r2SCAN+D3(BJ)-ATM gives Zn2PS4 [I-42m] a cell volume per atom of 20.1 A^3/atom.
HISS+SOC predicts that In7N3Sb4 [R3] (at 4 GPa) has a cell volume per atom of 22.8 A^3/atom.
r2SCAN+D3(BJ)-ATM gives tetragonal CdMgP4Si2 [No. 82] a cell volume per atom of 20.8 A^3/atom.
MACE-MPA-0 (machine-learned potential) predicts that rhombohedral CoF6Ga [No. 148] has a cell volume per atom of 13.3 A^3/atom.
HSE gives trigonal C4Cr2MoSi [No. 156] (remark: doubtful) a cell volume per atom of 11.6 A^3/atom.
HSE12 predicts that orthorhombic AlSiTi [No. 63] has a cell volume per atom of 14.7 A^3/atom.
HSE predicts that tetragonal Be4PbSSe4 [No. 119] has a cell volume per atom of 19.6 A^3/atom.
r²SCAN predicts that monoclinic AlBiO3 [No. 8] has a cell volume per atom of 11.9 A^3/atom.
r²SCAN predicts that rhombohedral AsBN4Si [No. 146] has a cell volume per atom of 12.9 A^3/atom.
HSE predicts that YNi4Sn [Cmmm] has a cell volume per atom of 15.0 A^3/atom.
TM predicts that cubic RhSbV [No. 216] (external pressure of 5 GPa) has a cell volume per atom of 17.6 A^3/atom.
SevenNet-0 (machine-learned potential) gives Y10ZnIn [I4/mmm] a cell volume per atom of 30.3 A^3/atom.
PET-OMat-S (machine-learned potential) gives orthorhombic Al3As3GaP [No. 38] (-3% equibiaxial strain in (001)) a cell volume per atom of 22.1 A^3/atom.
SevenNet-l3i5 (machine-learned potential) predicts that K6B2AsP3 [P1] has a cell volume per atom of 30.5 A^3/atom.
r²SCAN gives Cu2HgPbTe4 [I-42m] a cell volume per atom of 31.2 A^3/atom.
HSE predicts that tetragonal La2Mn2O3Te2 [No. 139] (-2.4% equibiaxial strain in (100)) has a cell volume per atom of 19.5 A^3/atom.
r2SCAN-L gives triclinic Ba3I2N4Sr [No. 1] a cell volume per atom of 26.1 A^3/atom.
GGA-PBEsol predicts that trigonal Cl6CrCsNa [No. 149] has a cell volume per atom of 31.9 A^3/atom.
HSE predicts that L12 Ir3Ta (external pressure of 6 GPa) has a cell volume per atom of 14.4 A^3/atom. Experiment gives Ir3Ta (Pm-3m) at ambient pressure a volume of 14.67 Å³/atom (diffraction).
r²SCAN gives orthorhombic AsGa4NP2 [No. 38] a cell volume per atom of 18.4 A^3/atom.
r²SCAN gives tetragonal InLuOSe2 [No. 129] a cell volume per atom of 20.6 A^3/atom.
r²SCAN predicts that tetragonal GaLiSe2 [No. 115] has a cell volume per atom of 23.0 A^3/atom. In experiments on GaLiSe2 (Pna21), the volume is 22.98 Å³/atom (diffraction).
vdW-DF-cx gives AlB2-type B2Zr (+1% equibiaxial strain in (10-10)) a cell volume per atom of 10.4 A^3/atom. Measurements on unstrained B2Zr (P6/mmm) find a volume of 10.18 Å³/atom (diffraction).
GGA-PBEsol predicts that orthorhombic K2Li2SnTe4 [No. 42] has a cell volume per atom of 30.7 A^3/atom.
GGA-PBEsol predicts that trigonal Al7GaP8 [No. 156] has a cell volume per atom of 20.4 A^3/atom.
HSE gives orthorhombic OTi2Zr [No. 74] (remark: doubtful: the cells may differ in a second way, such as a distortion that only some of them made, so their differences needn't come from the stated change) a cell volume per atom of 14.7 A^3/atom. Experiment gives OTi2Zr (Cmmm) a volume of 15.04 Å³/atom (diffraction).
GGA-PBEsol predicts that hexagonal NbPt3 [No. 194] has a cell volume per atom of 15.4 A^3/atom. When NbPt3 (P21/m) is measured, the volume is 15.35 Å³/atom (diffraction).
r²SCAN gives LiMgP [R-3m] a cell volume per atom of 18.1 A^3/atom.
GGA-PBEsol gives triclinic AlMgSeTe3Tl [No. 1] a cell volume per atom of 31.5 A^3/atom.
PET-OMAD-S+D3(BJ) (machine-learned potential) predicts that Ag2HfCl6 [P-31m] has a cell volume per atom of 23.1 A^3/atom.
HSE predicts that trigonal BiF6Li [No. 149] has a cell volume per atom of 13.6 A^3/atom. Experiment gives BiF6Li (R-3) a volume of 13.55 Å³/atom (diffraction).
r²SCAN predicts that orthorhombic AlCa2Zn2 [No. 71] has a cell volume per atom of 22.8 A^3/atom.